At the r2SCAN+rVV10 level, Zn3AsI3 [#6] shows a volumetric mass density of 5.09 g cm⁻³, an E_hull (compound itself excluded from the hull) of -12 meV/atom and an atomization energy per atom of 2.30 eV per atom.
According to r2SCAN+rVV10, PbCdTe2 [#19] has a volumetric mass density of 7.15 g cm⁻³ and an atomization energy per atom of 2.79 eV per atom.
According to DFT-r2SCAN, CoTi2Se4 [#12] has an E_form of -1.09 eV per atom.
At the DFT-r2SCAN level, MnScZrF9 [P3m1] (species: H2O) shows an energy release (−ΔE) on reactive uptake of H2O of 0.70 eV per molecule and a first-step H2O uptake by mass of 14.9 %.
At the DFT-r2SCAN level, Ba2CaAl3Ge3 [#194] shows an E_form of -0.55 eV per atom.
According to r2SCAN+rVV10, RbSc2NTe2 [#123] has a bulk modulus B0 of 46 GPa.
According to r2SCAN+rVV10, BiIrS3 [#148] has a cell volume per atom of 21.9 Å³/atom.
According to r2SCAN+U, BaFeF4 [#36] has a net spin moment of 0.00 μB/atom.
According to r2SCAN+rVV10, beta-HgO2 has a volumetric mass density of 8.86 g cm⁻³, an E_hull (compound itself excluded from the hull) of 300 meV/atom and an atomization energy per atom of 2.17 eV per atom.
At the DFT-r2SCAN level, Mo3Ru2B2C2 [#160] shows an E_form of -0.12 eV per atom.
At the DFT-r2SCAN level, MgTa2O6 [#136] shows a theoretical minimum vertical gap between the valence and conduction bands of 3.44 eV. When it is measured, the optical gap is 4.28 eV (at an unstated temperature, from the absorption edge in transmission, on a single crystal).
According to r2SCAN+U, CdFeCl4 [P-42c] (remark: the magnetic order is undecided) has a net spin moment of 0.67 μB/atom.
According to r2SCAN+rVV10, BaSbO2(OH)3 [#1] has a theoretical minimum vertical gap between the valence and conduction bands of 3.41 eV.
At the DD-r2SCANH with spin-orbit coupling level, BaAgSF [#129] shows a minimum direct energy gap less the fundamental gap with the dielectric-dependent hybrid DD-r²SCANH of 0.00 eV.
According to r2SCAN+U, BaHgCrF4 [#129] has an E_form of -2.85 eV per atom.
According to DFT-r2SCAN, Nb4ReN3H2 [#187] has a shear modulus of elasticity of 189 GPa and a Young's modulus (Y) of 471 GPa.